Calculated properties

DFT-PBE run on Hf2KO6Sc (P4/mmm, No. 123) finished: average volume per atom = 13.6 Å³ per atom
DFT-PBE run on double perovskite Ba2FeMoO6 (Fm-3m) finished: average volume per atom = 13.5 Å³ per atom [expt.: volume = 13.13 Å³/atom (diffraction)]
DFT-PBE run on FeNi3Pt (I4mm, No. 107), -1% (001) biaxial strain finished: average volume per atom = 12.1 Å³ per atom
DFT-PBE run on ordered In0.25Al0.75As (Amm2, No. 38) finished: average volume per atom = 24.9 Å³ per atom
Stillinger-Weber (force field) run on Cd4HgS5 (R3m) finished: average volume per atom = 24.9 Å³ per atom
MACE-MPA-0 (machine-learned potential) run on MoSi4Ti (F222, No. 22) finished: average volume per atom = 13.7 Å³ per atom
rev-vdW-DF2 run on HfF4 (P2/c) finished: average volume per atom = 11.8 Å³ per atom [expt.: HfF4 (C2/c): volume = 11.89 Å³/atom (diffraction)]
DFT-PBEsol run on ordered Ge0.875Sn0.125 (P3m1, No. 156) finished: average volume per atom = 24.3 Å³ per atom